DFT results

Formula  Space group  Case  Functional  Remark  Result  lab value
K₅Cl₃Br₂  C2/m, monoclinic  -  PBE  -  volume per atom 34.1 Å^3/atom  -
AlGa₄Sb₅  Cm, monoclinic  neutral vacant Sb site (site 3 of 5), 30-atom simulation cell, with respect to the elemental phases  PBEsol+D3  doubtful: it includes the strain energy of another functional's geometry  formation enthalpy 3.10 eV  -
δ′-NbN(101̄0) surface  P6₃/mmc, hexagonal  thickness t = 10.3 Å  PBE  -  density of states within about 0.2 eV of the Fermi energy 0.502 states/eV per atom  -
Co₂GeSi(100) surface  P2₁, monoclinic  thickness t = 13.4 Å  PBEsol  -  work function φ 4.59 eV  -
sinoite (Si₂N₂O)  -  Ge substituting for Si, substitution level 1/12  PBEsol  -  substitution energy E_sub 2.81 eV  -
Ge3Si  P3m1  As substituting for Si (site 3 of 3), 1 in 9  r²SCAN0  doubtful  net magnetic moment of the simulation cell (spin only) 0.003 μB; largest local magnetic moment (spin contribution) 0.000 μB  -
LaB₄C₂  P4/mmm, tetragonal  -  LDA  -  density of states within about 0.4 eV of the Fermi energy 0.267 states/eV per atom  -
TaS₂  -  neutral vacant Ta site in a sheet, 36 atoms per supercell  WC  -  work function φ 6.00 eV  -
Rb2ScTlCl6  Fm-3m  -  PBEsol  -  formation enthalpy -1.89 eV atom⁻¹  -
PtSe  P4₂/mmc, tetragonal  As substituting for Se, substitution level 1/16  PET-OMat-S (machine-learned potential)  -  substitution energy E_sub 0.36 eV  -
Ag₃Pd(100) surface  Pnnm, orthorhombic  thickness t = 7.5 Å  PBE  -  work function φ 4.64 eV  -
TiBi2AlO6  R-3  -  PBEsol  -  density of states within about 0.2 eV of the Fermi energy 0.319 states/eV per atom  -
demicheleite-(I) (BiSI)  -  -  PBEsol  -  theoretical minimum direct band gap 1.695 eV  smallest direct gap 1.63 eV (room-temperature photoluminescence peak)
MnP(001) surface  Pnma, orthorhombic  thickness t = 5.8 Å  r2SCAN  -  density of states within about 0.2 eV of the Fermi energy 0.671 states/eV per atom; electron spin polarization in an energy window around EF 0.80 %; largest local magnetic moment (spin contribution) 3.023 μB  -
Zr3HfSe8  -  sheet  LDA  doubtful  electron affinity (EA) 5.06 eV  -
NbTaCN  P3m1, trigonal  -  MACE-MPA-0 (machine-learned potential)  -  GH 107.2 GPa; VRH Young's modulus 286.2 GPa; stiffness matrix element C11 481.1 GPa; stiffness matrix element C12 205.7 GPa; stiffness matrix element C13 162.0 GPa; stiffness matrix element C33 571.7 GPa  -
Si7Ge  P-43m  -  GFN1-xTB (tight binding)  -  polycrystalline transverse sound velocity 4.229 km s⁻¹; ΘD (elastic) 497.8 K  -
TaTi3Si4  Pmmm  -  r2SCAN  -  density of states within about 0.4 eV of the Fermi energy 0.551 states/eV per atom  -
TiZrP₂Cl₂  -  Bi substituting for Ti in a sheet, substitution level 1/6  LDA  doubtful: it includes the strain energy of another functional's geometry  substitution energy E_sub 3.14 eV  -
ZnSiN₂(112̄0) surface  R3m, rhombohedral  thickness t = 6.1 Å  PBEsol  -  electron affinity (EA) 4.23 eV  -
Ga₂In₅Al₃As₄Sb₆  Pm, monoclinic  -  PBEsol  -  formation enthalpy -0.14 eV atom⁻¹  -
ZnCdSe₂(112̄0) surface  P3m1, trigonal  thickness t = 4.1 Å  vdW-DF2  -  electron affinity (EA) 4.14 eV  -
InGaPAs  Pmn21  -  PBEsol  -  bulk modulus K 67 GPa  -
Zn₂MgS₃  P3m1, trigonal  neutral S self-interstitial, 24-atom simulation cell, with respect to the elemental phases  PBEsol  -  formation enthalpy 1.72 eV  -
Zr₂CO  P4/mmm, tetragonal  neutral O self-interstitial, 32 atoms per supercell  PBEsol  -  density of states within about 0.4 eV of the Fermi energy 0.314 states/eV per atom  -
MnP-type PdGe  Pnma  (010) surface, 7.2 Å film  PBE  -  work function φ 4.48 eV  -
CaSrSi  Pnma, orthorhombic  -  PBEsol  -  theoretical largest spacing between adjacent energy levels near the Fermi level 0.357 eV; theoretical ε(lowest unoccupied) − ε(highest occupied) 0.357 eV  -
InAl3N2AsP  Pm  -  PBE  -  density of states within about 0.4 eV of the Fermi energy 0.092 states/eV per atom; enthalpy of mixing ΔH_mix from the Pm end members InAl₃N₂P₂ and InAl₃N₂As₂ 3.028 meV per atom  -
ZrSiC₂(112̄0) surface  P3m1, trigonal  thickness t = 5.0 Å  PBEsol  -  work function φ 3.56 eV  -
IrTe2  P-3m1  (10-10) surface, 3.4 Å film  PET-MAD-S 1.6 (machine-learned potential)  -  surface formation energy 0.70 J/m^2  -
AlN(101̄0) surface  -  thickness t = 8.1 Å  r2SCAN  -  electron affinity (EA) 2.72 eV  AlN (P63mc): electron affinity 1.9 eV
Ga₂TeSe  R3m, rhombohedral  free-standing 2D crystal, 2 ML  SevenNet-0+D3(BJ) (machine-learned potential)  -  energy of cleavage 0.33 J/m^2  -